According to MS2, C54-titanium disilicide (at 6 GPa) has a volume per atom of 13.4 Å³ per atom. In the lab, TiSi2 (Fddd) at ambient pressure shows a volume of 14.14 Å³/atom (diffraction).
At the PBE level, GeSi5N8 (space group Pm) (-2% uniaxial strain along [100]) shows a volume per atom of 10.8 Å³ per atom.
At the PBE+D3(BJ) level, MoReS2Se2 (space group P-6m2) (+0.75% uniaxial strain along [11-20]) shows a volume per atom of 18.0 Å³ per atom.
According to rev-vdW-DF2, PbGeBiAs (space group R3m) has a volume per atom of 29.0 Å³ per atom.
At the BLYP+D3 level, the cadmium zinc telluride Cd2ZnTe3 (space group Cm) (-0.5% uniaxial strain along [001]) shows a volume per atom of 33.7 Å³ per atom.
At the GFN1-xTB (tight binding) level, VTiCN (space group P4/mmm) (-1% uniaxial strain along [001]) shows a volume per atom of 8.7 Å³ per atom.
At the r2SCAN level, orthorhombic lanthanum dititanate (space group Cmc21) shows a volume per atom of 12.7 Å³ per atom. When La2Ti2O7 (P21) is measured, the volume is 12.65 Å³/atom (diffraction).
At the PET-MAD-S 1.6 (machine-learned potential) level, Pb2F2ClBr (space group P4mm) shows a volume per atom of 21.6 Å³ per atom.
According to PBE, Ba2MgFe4Sn4 (space group Cmcm) has a volume per atom of 24.2 Å³ per atom.
At the PBEsol level, the rubidium potassium zinc fluoride RbKZn2F6 (space group Fm-3m) shows a volume per atom of 13.6 Å³ per atom.
According to PBE+U, the lithium gadolinium silicide Li2Gd2Si3 (space group Cmcm) has a volume per atom of 18.9 Å³ per atom.
At the PBE level, the vanadium nickel silicide VNiSi (space group F-43m) shows a volume per atom of 13.8 Å³ per atom.